DFT results

| crystal | space group | functional | result | expt. |
|---|---|---|---|---|
| Pd7InSb2As2 | I4/mmm | r²SCAN | number of electrons in occupied 4d states per Pd atom 9.3; centre of gravity of the occupied Pd 4d states with respect to the Fermi energy -3.21 eV; number of electrons in occupied 5s states per In atom 1.2; centre of gravity of the occupied In 5s states with respect to the Fermi energy -5.89 eV; number of electrons in occupied 5p states per In atom 2.0; centre of gravity of the occupied In 5p states with respect to the Fermi energy -3.70 eV | - |
| AcRuSiH | P4/nmm, #129 | r²SCAN | L* (CIELAB colour) 71; CIELAB a* -7; CIELAB b* 8; chroma (C*ab) 11 | - |
| ScZrZn17 | R3m, #160 | r²SCAN | L* (CIELAB colour) 80; CIELAB a* 1; CIELAB b* -2; chroma (C*ab) 2 | - |
| neodymium bismuthide (NdBi) | Fm-3m, #225 | r2SCAN+rVV10 | cell volume per atom 34 Å³ per atom | volume = 33.14 Å³/atom (diffraction) |
| Ta3GaB2 | P63/mmc, #194 | r²SCAN | ε1 at 633 nm 5.0; imaginary relative permittivity (2nk) at 633 nm 23 | - |
| Hf3Ni4Bi2Sb2 | I-42m, #121 | r2SCAN shifted to the HSE06 gap | calculated onset energy in excess of the band gap Eg 0.81 eV; E_onset (direct absorption, α = 10/μm) 1.59 eV; direct contribution to the absorption coefficient at 589 nm 49 per μm; ideal solar conversion efficiency of a 0.5 micron thick PV cell without phonon-assisted absorption 8.0 % | - |
| BaCr4Sb2O12 | I4/m, #87 | r2SCAN+U | average electron effective mass 3.80 m₀ | - |
| Mo3Se2S4 | P3m1 | r2SCAN+rVV10 shifted to the HSE06 gap | calculated onset energy in excess of the band gap Eg 0.70 eV; E_onset (direct absorption, α = 10/μm) 2.13 eV; direct contribution to the absorption coefficient at 589 nm 9.0 per μm; ideal solar conversion efficiency of a 0.5 micron thick PV cell without phonon-assisted absorption 14.5 % | - |
| Sr2CaAu4Sn3 | P-4m2, #115 | r²SCAN | interband ε2 at 0.5 eV 48; interband ε2 at 0.75 eV 32; interband ε2 at 1 eV 22; interband ε2 at 1.25 eV 19; interband ε2 at 1.5 eV 14; interband ε2 at 2 eV 19 | - |
| C17H16ClNO | P21, #4 | r²SCAN | r2SCAN gap without SOC 3.24 eV | - |
| LiNdGeO4 | Pbcn, #60 | r²SCAN | elastic stiffness C44 62.1 GPa; elastic stiffness C55 74.8 GPa; elastic stiffness C66 75.5 GPa | - |
| Y5PSe4 | I4/mmm, #139 | r²SCAN | interband ε2 at 0.5 eV 27; interband ε2 at 0.75 eV 10; interband ε2 at 1 eV 4.6; interband ε2 at 1.25 eV 8.8; interband ε2 at 1.5 eV 8.5; interband ε2 at 2 eV 3.2 | - |